Cd1 Zn2 Zr1 [P4/mmm], lattice parameters set to MgZrZn2 values by HSE06 => calculated band gap E_g 0.0 eV
Cu2 Ge2 Sm1 [I4/mmm] by rMS-RPBEl (remark: not the ground state) => volume 17 Å3/atom
PdCu4Bi [F-43m], on the lattice of PdCu4Sb by HSE06 => electronic DOS in a window of about ±0.2 eV centered on the Fermi energy 0.322 states/eV per atom
Ag1 Al1 Ga1 Li1 S4 [I-4] by r²SCAN => ε_∞ (isotropic average) 4.965, direction-averaged n(0) 2.228, birefringence n_∥ − n_⊥ relative to the optic axis 0.018
Cl6 Ge1 Na2 Sn1 [R3] by PBEsol => volume 28 Å3/atom
BiAgSeS [P3m1] by rMS-RPBEl => ΔE_f -0.1 eV per atom
Ni1 O1 [P42/mmc] by rev-vdW-DF2 => volume 10 Å3/atom [experiment: Ni1 O1 (Fm-3m): volume 9.11 Å³/atom (diffraction)]
Ag1 Ga1 Pt2 [I4/mmm], lattice parameters set to MgPt2Ga values by WC => electronic DOS in a window of about ±0.2 eV centered on the Fermi energy 0.256 states/eV per atom, average electron speed at the Fermi level 9.763 10⁵ m/s, ħω_p (directional average) 6.958 eV, free-carrier plasma energy in the ab plane 6.160 eV, free-carrier plasma energy in the c direction 8.328 eV, (ρλ)_avg over directions 10.82 10⁻¹⁶ Ω m²
Ag2 Ba3 Ca1 Ir2 N2 [Fmmm] by PBEsol => volume 23 Å3/atom
As1 Cu6 N1 [Fm-3m] by PET-OMAD-S (machine-learned potential) => ΔE_f 0.4 eV per atom
Ag1 C1 Sc1 Y2 [P4/mmm] by PET-MAD-S 1.6 (machine-learned potential) => VRH shear modulus G 49.86 GPa, modulus of elasticity (Hill average) 124.1 GPa, single-crystal elastic constant C11 162.6 GPa, single-crystal elastic constant C12 25.80 GPa, single-crystal elastic constant C13 41.81 GPa, single-crystal elastic constant C33 189.2 GPa
La1 Ni1 Sr2 [P4mm] by r²SCAN => basal-plane ρλ 20.80 10⁻¹⁶ Ω m², ρλ figure of merit for c-axis transport 23.12 10⁻¹⁶ Ω m²
Mg3 O4 Zn1 [Cmmm], at 2 gigapascals by r²SCAN => orientation-averaged phonon thermal conductivity at 300 K 22.57 W/m·K, direction-averaged lattice contribution to the thermal conductivity at 300 K with every element isotopically pure 23.63 W/m·K
Ba1 O1 [F-43m] by r²SCAN+D3(BJ)-ATM => volume 26 Å3/atom
Al4 In1 Sb5 [I-4m2], under biaxial strain of -0.8% in the (001) plane by PBEsol => lowest optical phonon frequency at Γ (imaginary shown as negative) 38.31 1/cm
Cu1 Sc1 Zr4 [P4/mmm] by HSE03 => calculated band gap E_g 0.0 eV
GaAl4As4Sb [Imm2], on the lattice of InAl4As4Sb by HSE12 => calculated band gap E_g 1.9 eV
C1 N1 V4 [C2/m] by HSE06 => electronic DOS in a window of about ±0.2 eV centered on the Fermi energy 0.459 states/eV per atom
Mg1 Ni4 Sc1 [F-43m] by r²SCAN => ΔE_f -0.4 eV per atom
AgCu2Sn [Amm2] by HSE06 => electronic DOS in a window of about ±0.2 eV centered on the Fermi energy 0.227 states/eV per atom
Br1 Sb1 Se1 [P3m1] by rev-vdW-DF2 => volume 30 Å3/atom
V2Ru3 [I4/mmm] by PET-OMat-S (machine-learned potential) (remark: without LO-TO splitting) => top zone-centre optical mode 304 1/cm
A15 Mo3Sn, under biaxial strain of +1.6% in the (110) plane by PET-MAD-S 1.6 (machine-learned potential) => lowest optical phonon frequency at Γ (imaginary shown as negative) 97.44 1/cm
vacancy-ordered double perovskite Cs2PbCl6 [Fm-3m] by PBEsol => lowest optical phonon frequency at Γ (imaginary shown as negative) 45.33 1/cm
chalcopyrite CuGaSe2 [I-42d] by HSE06 => volume 22 Å3/atom [experiment: volume 21.76 Å³/atom (293 K, diffraction)]
In [I4/mmm] by sX-LDA => average electron speed at the Fermi level 16.58 10⁵ m/s
Al2 Bi1 Cu1 Se2 [I-4m2] by r²SCAN (remark: without LO-TO splitting) => top zone-centre optical mode 368 1/cm
VFeF6 [R-3], -1% biaxial strain in the (0001) plane by PBEsol => electronic DOS in a window of about ±0.2 eV centered on the Fermi energy 0.634 states/eV per atom, spin polarisation in the vicinity of the Fermi level -100 %, maximum site-projected spin moment 3.764 μ_B, strain energy per atom 0.265 meV atom⁻¹, average of the two in-plane principal stresses (tension taken as positive) -0.143 GPa
TiRh3 [P63/mmc] by LDA => calculated band gap E_g 0.0 eV [experiment: TiRh3 (Pm-3m): band gap 0 eV (a metal, no gap)]
Li1 Rb1 Te1 [P4/nmm] by EV93 => electron effective mass 0.28 m₀
Al1 Ga1 In1 N3 [P3m1], under biaxial strain of -1% in the (11-20) plane by PBEsol => strain energy per atom 2.861 meV atom⁻¹, average of the two in-plane principal stresses (tension taken as positive) -3.583 GPa
Al3 As2 In1 P2 [P-4m2], +2% strain applied along the [110] axis by LDA => calculated direct band gap 1.146 eV